First-principles data

- Li$_6$Hf$_2$Zr$_5$TiNi$_8$In$_6$Pb$_2$ in R3m: HSE calculated minimum direct energy gap 0.89 eV, ρ 8.45 g/cm^3, energy relative to competing phases 32 meV per atom
- Ba$_4$AgHgSnSb in R3m: r2SCAN+rVV10 calculated minimum direct energy gap 0.39 eV
- zinc pyrophosphate (Zn$_2$P$_2$O$_7$) in P1: HSE calculated minimum direct energy gap 6.35 eV, ρ 3.15 g/cm^3, energy relative to competing phases 31 meV per atom [observed: Zn2P2O7 (α, C2/c): density = 4.1 g/cm³ (directly measured density)]
- SnSe2 in I-42d: r2SCANh calculated minimum direct energy gap 2.29 eV, ρ 4.73 g/cm^3, energy relative to competing phases 29 meV per atom [observed: SnSe2 (P-3m1): smallest direct gap = 1.62 eV (optical measurement); SnSe2 (trigonal, P-3m1): density = 6.01 g/cm³]
- Cu$_6$Sn$_4$Si$_6$P$_{12}$S in I-43m: HSE calculated minimum direct energy gap 1.29 eV
- monoclinic gadolinium oxide: HSE calculated minimum direct energy gap 5.29 eV, calculated energy gap including spin-orbit interaction 5.27 eV [observed: optical gap = 5.1 eV (roughly, at an unstated temperature, by electron energy-loss spectroscopy, on a thinned polycrystal)]
- LiCaH3 in Pnma: r²SCAN calculated minimum direct energy gap 3.26 eV
- Al$_6$O$_3$(PO$_4$)$_4$ in C2: HSE calculated minimum direct energy gap 7.02 eV
- LaIrO$_3$ in Pnma: HSE calculated minimum direct energy gap 2.30 eV
- Cd$_4$SeS$_3$ in P-43m: HSE calculated minimum direct energy gap 1.94 eV
- Tl$_2$CuCdScTe$_4$ in C2/m: HSE calculated minimum direct energy gap 1.60 eV
- B$_5$PS in P6$_3$mc: HSE calculated minimum direct energy gap 2.69 eV